First-principles data

NiTa₇ (#229) | PBEsol+DMFT | highest long-lived on-site d-electron moment in the paramagnetic (PM) phase 0.106 Bohr magnetons | maximum instantaneous local moment of a d shell 1.093 Bohr magnetons | QP mass enhancement 1.061
W2CoAg (Pmm2) | HSE06 | theoretical electronic band gap 0.00 eV
Cr2Cu2SbS6 (C2/m), spins 120° spiral | LDA | density of states N(E) averaged over approximately EF ± 0.4 eV 0.238 states/eV per atom | largest on-site spin moment 2.517 Bohr magnetons | relative energy (ferromagnetic start = 0) 136.4 meV per Cr atom
MoPbF₆ (#148) | GAM | net spin moment 0.25 μ_B/atom
IrBa₃O₆ (#12), +2.4% biaxial strain in the (010) plane | HSE06 (remark: doubtful: two programs disagree under PBEsol) | largest on-site spin moment 1.722 Bohr magnetons | E_strain 7.752 meV per atom
inverse perovskite SnCa₃O, +0.75% biaxial strain in the (110) plane | OFR2 | volume 22.2 Å³ per atom [observed: unstrained SnCa3O (Pm-3m): volume = 22.59 Å³/atom (diffraction)]
ordered Sc₄Al₀.₅In₀.₅BiN₂ (#44), +1% biaxial strain in the (001) plane | HSE06 | density of states N(E) averaged over approximately EF ± 0.4 eV 0.394 states/eV per atom
alpha-PbO2-type GeO₂, -2% biaxial strain in the (010) plane | r²SCAN | volume 9.0 Å³ per atom [observed: unstrained GeO2 (P42/mnm): volume = 9.26 Å³/atom (diffraction)]
CsCuBr2 (P4/nmm) | HSE12s | theoretical smallest direct gap 3.584 eV | hole effective mass (harmonic mean over directions) 0.968 mₑ
BaSeBr (#71) | HSE06 | theoretical electronic band gap 2.72 eV
C4H16B5NO11 (P1), +1.5% biaxial strain in the (001) plane, other dimensions held | r2SCAN+D3(BJ) (remark: doubtful: the cell isn't fully relaxed) | E_strain 0.513 meV per atom | average in-plane stress (tensile positive) 0.653 GPa
layered perovskite MoSr₂O₄, +1.2% shear strain between [110] and [001] | PBEsol+DMFT | theoretical electronic band gap 0.00 eV [observed: unstrained MoSr2O4 (I4/mmm): band gap = 0 eV (a metal, no gap)]